Computed values

With PET-MAD-S 1.6 (machine-learned potential), we obtain for ordered In4SbAs0.5P1.5 in Pm a K0 of 54 GPa.
Calculations on rock-salt YS with HSE yield a K0 of 101 GPa. In the lab, it shows a bulk modulus of 93 GPa (powder, high-pressure energy-dispersive XRD).
Calculations on NbRhCu4 in F-43m with SevenNet-l3i5 (machine-learned potential) yield a K0 of 195 GPa.
With PET-OMAD-S (machine-learned potential), we obtain for Zn4S2SeTe in Pm a K0 of 63 GPa.
Calculations on TiMo5 intermetallic in Cmmm with PET-OMat-S (machine-learned potential) yield a K0 of 226 GPa.
Calculations on CoAgCu6 intermetallic in Pmm2 with PET-OMat-S (machine-learned potential) yield a K0 of 138 GPa.
Calculations on Fe7Pt3PdNi3 in P4mm (on the lattice of Fe7Co3PdNi3) with PET-OMat-S (machine-learned potential) yield a K0 of 298 GPa.
With MACE-MPA-0 (machine-learned potential), we obtain for ZrRuCoGa intermetallic in F-43m a K0 of 187 GPa.